DFT results

| compound | symmetry | case | functional | remark | calculated Eg [eV] | experimental value |
|---|---|---|---|---|---|---|
| LuYSi₂O₇ | C2, #5 | - | PBEsol | - | 4.7 | - |
| In₂Au₅Cu | Pmm2, #25 | - | PBEsol | - | 0.0 | - |
| ordered Cd₀.₂₅Hg₀.₂₅Zn₀.₅Se₀.₁₂₅S₀.₈₇₅ | Pm, #6 | shear strain of +3% between the [010] and [001] directions | r2SCAN | - | 1.1 | - |
| La4Ni3PtO10 | P-1 | -1% biaxial strain in the (001) plane | HSE06 | - | 2.8 | - |
| PtSn₂S₆ | P-3m1, #164 | - | HSE06 | - | 1.6 | - |
| LaIrRhPt3 | Imma | - | HSE06 | - | 0.0 | - |
| PtHf₂S₂Se₄ | Cm, #8 | +2% axial strain along [001] at fixed cross-section | GW (G0W0 from PBEsol) | - | 1.5 | - |
| Mn₂TiTe₆ | C2/m, #12 | - | HSE06 | - | 0.0 | - |
| C6H8Al2O4 | P-1 | at 3 GPa | r²SCAN+D3(BJ) | - | 2.9 | - |
| Al₅NiCoTi₄ | Pm, #6 | - | HSE06 | - | 0.0 | - |
| Mo8Cr | I4/mmm | -1% biaxial strain in the (001) plane | HSE06 | - | 0.0 | - |
| NbRu₄C₃N₂ | R-3m, #166 | in the unit cell of Ti₄NbC₃N₂ | PBEsol | - | 0.0 | - |
| PtTeSe | P-3m1, #164 | - | rMS-RPBEl | - | 0.0 | - |
| ordered In₀.₅Al₀.₅P₀.₅Sb₀.₅ | P3m1, #156 | - | GW (G0W0 from HSE06) | - | 1.0 | - |
| CuSr₂F₆ | Cmce, #64 | -1% axial strain in the [100] direction | HSE06 | - | 5.5 | - |
| VMo₃S₂Se₆ | Pm, #6 | -1.2% (001) biaxial strain | vdW-DF-C09 | - | 0.0 | - |
| VAu₂BaSe₄ | I222, #23 | magnetic moments reversed on every other (110) plane | HSE06 | doubtful | 0.3 | - |
| manganese mononitride | I4/mmm, #139 | -1% (100) biaxial strain | r2SCAN | - | 0.0 | - |
| indium disilicate | Fd-3m, #227 | shear strain of +3.6% between the [001] and [110] directions | DD-r²SCANH | - | 4.9 | - |
| β-manganese dioxide | - | - | HISS | - | 2.5 | band gap = 0.26 eV (powder) |
| SrB₂S₄ | Cccm, #66 | - | HSE06 | - | 3.5 | - |
| GeC | P3m1 | at 5 GPa | GFN1-xTB (tight binding) | - | 3.4 | - |
| ZrPt6Cu | P4/mmm | at 16 GPa | vdW-DF-C09 | - | 0.0 | - |
| Pb₅Se₂I₆ | C2/m, #12 | - | HSE06 | - | 2.2 | - |
| Pd8Sn3 | C2/m | +4.5% uniaxial strain along [100], other dimensions held | WC | - | 0.0 | - |
| Mn₃CoFe₂ | P2/m, #10 | at 4 gigapascals | HSE12s | - | 0.0 | - |
| FeCo3 | Pm-3m | on the lattice of TiCo3 | LDA | - | 0.0 | - |
| MgHg2Be2Se5 | I-4m2 | - | GW (G0W0 from PBEsol) | - | 1.6 | - |
| SnPb₄Se₂Te₃ | R-3m, #166 | +2.25% biaxial (0001) strain at constant perpendicular cell length | GW (G0W0 from r²SCAN) | - | 0.6 | - |
| GaHf₆N | R-3, #148 | - | HSE06 | - | 0.0 | - |
| AlSc₅ZrAs₂ | Amm2, #38 | - | HSE06 | - | 0.0 | - |
| Cs₂HI | P4/mbm, #127 | +1% (001) biaxial strain | r2SCAN | - | 3.3 | - |